First-principles data

Calculations on ordered In0.5Ga1.5O3 in Cm (under biaxial strain of -1.6% in the (100) plane) with CHGNet 0.3.0 (machine-learned potential) yield a strain energy E_s of 2.454 meV atom⁻¹ and a mean in-plane stress (negative in compression) of -2.056 GPa.
With PBE, we obtain for hexagonal lanthana in P-3m1 a crystal density of 6.517 g cm⁻³, a mean distance to the closest neighbouring atom of 2.443 Å, a lattice parameter a of 3.938 Å, a c lattice constant of 6.182 Å and a minimum La–neighbor distance d_min of 2.368 Å. Experimentally, it has a density of 6.51 g/cm³ (approximate) and a = 3.93, c = 6.139 Å (powder X-ray diffraction).